Simulation summary

| crystal | symmetry | functional | volume [Å³ per atom] | observed |
|---|---|---|---|---|
| MgAl2S4 | R-3m, rhombohedral | HSE06+D3 | 19.7 | MgAl2S4 (Pnma): volume 19.10 Å³/atom (diffraction) |
| YInN2 | R-3m | r²SCAN+rVV10 | 13.5 | - |
| LiY2MgSn2Bi2 | P-4m2, tetragonal | r²SCAN | 26.1 | - |
| NaTaSi2N4 | P63/mmc, hexagonal | r²SCAN | 10.5 | - |
| CuGa2Al2 | I4/mmm | vdW-DF-cx | 15.4 | - |
| BeAlTiO3(BO3) | R3, rhombohedral | r²SCAN+U | 8.6 | - |
| Mo4TcSiB2 | Amm2, orthorhombic | r²SCAN | 12.3 | - |
| CdTiO3 | Pnma | r²SCANh | 10.9 | CdTiO3 (Pna21): volume 11.03 Å³/atom (diffraction) |
| LaBi3Ge3Se9S3 | R3c, rhombohedral | r²SCAN | 26.7 | - |
| Ni3CuZn4 | I4/mmm, tetragonal | r²SCAN | 11.8 | - |
| ErCoGe | P-62m | r²SCAN | 17.6 | - |
| AlHfNbO6 | P21/c | r²SCAN | 10.6 | - |